Simulation summary

At the r2SCAN level, a 2D sheet of orthorhombic diindium pentatelluride (space group No. 36) (layer count 2) shows an ionization energy of 5.17 eV.

According to r2SCAN, a film with its surfaces parallel to the (110) planes of ordered Zn$_{0.5}$Cd$_{0.5}$O (approx. thickness: 9 Å, orientation: {100} (parent cubic basis), substitution: Ca for outermost Cd) has an ionization energy of 3.99 eV.

At the r2SCAN level, the (10-10) surface of Sn3SeTe2 (space group P-3m1) (11.3 Å film) shows an ionization energy of 4.34 eV.

According to rVV10, a sheet of WMoTe4 (space group Cm) (3 layers) (remark: doubtful) has an ionization energy of 4.79 eV.

At the HSEsol level, a 2D sheet of rhombohedral Sb$_2$SeTe$_2$ (space group No. 160) (layer count 3) (remark: doubtful) shows an ionization energy of 5.59 eV.

According to PBEsol, the (11-20) surface of PbSnSSe (space group R3m) (8.4 Å film) has an ionization energy of 4.49 eV.

According to PBE, the (100) facet of orthorhombic Si$_2$CGe (space group No. 31) (t$_{film}$ = 6.7 Å) has an ionization energy of 4.96 eV.

In the lab, SnS2 (2H polytype, hexagonal layered, P-3m1) shows an ionisation energy of 6.44 eV (single crystal, (001) face, 300 K, XPS valence band and secondary electron cut-off). According to TPSS, the (001) facet of cubic tin disulfide (space group No. 227) (t$_{film}$ = 13.2 Å) has an ionization energy of 6.04 eV.

At the HSE06 level, the (111) facet of cubic carbon (space group No. 227) (16.4-Å-thick slab passivated with hydrogen) shows an ionization energy of 4.10 eV.

At the revPBE level, the (110) facet of tetragonal bismuth tantalate (space group No. 141) (t$_{film}$ = 8.0 Å) shows an ionization energy of 7.14 eV.

According to r2SCAN, a sheet of CdI2-type MgI2 (space group P-3m1) (3 layers) has an ionization energy of 6.72 eV.

At the PBE level, the (10$\bar{1}$0) facet of bromellite (beryllium oxide) (t$_{film}$ = 9.3 Å) shows an ionization energy of 7.03 eV.

According to LDA, the (11$\bar{2}$0) facet of rhombohedral Ga$_5$N$_2$P$_2$As (space group No. 160) (t$_{film}$ = 7.2 Å) has an ionization energy of 5.43 eV.

At the HSE03 level, the (11-20) surface of HgZnSe2 (space group P3m1) (8.3 Å film) shows an ionization energy of 6.07 eV.

At the PBE level, the (001) surface of rock-salt PbSe (space group Fm-3m) (12.4 Å film) shows an ionization energy of 4.51 eV.

According to LDA, a 2D sheet of rhombohedral ordered WSe$_{0.25}$S$_{1.75}$ (space group No. 160) (layer count 2) (remark: doubtful) has an ionization energy of 5.57 eV.

At the PBEsol level, the (11$\bar{2}$0) facet of rhombohedral silver tantalate (space group No. 167) (t$_{film}$ = 5.5 Å) shows an ionization energy of 5.63 eV.

According to r2SCAN, the (010) facet of monoclinic ordered In$_{0.8}$Al$_{0.2}$Sb (space group No. 8) (t$_{film}$ = 6.9 Å) has an ionization energy of 4.88 eV.

According to LDA, a 2D sheet of rhombohedral Cr$_2$Se$_2$Te (space group No. 160) (1 monolayer) (remark: doubtful) has an ionization energy of 5.40 eV.

According to SCAN, the (100) facet of orthorhombic ordered Ge$_{0.25}$Si$_{0.75}$ (space group No. 31) (3.9-Å-thick slab passivated with hydrogen) has an ionization energy of 5.79 eV.

At the PBE+D3(BJ) level, a 2D sheet of gallium(II) sulfide shows an ionization energy of 6.25 eV.

According to PBE+U, the (010) facet of orthorhombic TiGeO$_4$ (space group No. 65) (t$_{film}$ = 9.6 Å) has an ionization energy of 7.28 eV.

At the r2SCAN level, the (110) facet of zinc-blende Si$_{0.5}$Ge$_{0.5}$ (space group No. 216) (15.9-Å-thick slab passivated with hydrogen) shows an ionization energy of 4.61 eV.

According to r2SCAN+D3(BJ), a 2D sheet of monoclinic yttrium chloride (space group No. 12) (layer count 2) has an ionization energy of 8.65 eV.